In experiments on bulk In2O3 (corundum (α), R-3c), the optical gap is 3.7 eV. Within HSE06@PBE, a (0001)-oriented corundum-type In<sub>2</sub>O<sub>3</sub> surface (7.3 Å thick film) is found to have a theoretical VBM–CBM gap of 3.01 eV. KTlCl<sub>2</sub> (P-3m1, trigonal) was studied in GGA-PBEsol, where its theoretical VBM–CBM gap equals 3.50 eV. Experiment gives bulk Te (P3121) a band gap of 0.34 eV (crystalline Te). a (0001)-oriented trigonal Te surface (11.9 Å thick film) was studied in GGA-PBE, where its theoretical VBM–CBM gap equals 0.25 eV. Experiment gives MoP (P-6m2) a band gap of 0 eV (a metal, no gap). WC-type MoP was studied in rev-vdW-DF2, where its theoretical VBM–CBM gap equals 0.00 eV. Within HSE06@PBE, a 2D sheet of In<sub>3</sub>Ga<sub>3</sub>Se<sub>4</sub>S<sub>2</sub> is found to have a theoretical VBM–CBM gap of 2.65 eV. Within r²SCANh, Ta3Nb3As5P (Cm) is found to have a theoretical VBM–CBM gap of 0.00 eV. a (110)-oriented zinc blende SnGe surface (6.6 Å thick hydrogen-passivated film) was studied in LDA, where its theoretical VBM–CBM gap equals 0.85 eV. Within r²SCAN, a (11-20)-oriented PdAu surface (R-3m, rhombohedral) (9.9 Å thick film) is found to have a theoretical VBM–CBM gap of 0.00 eV.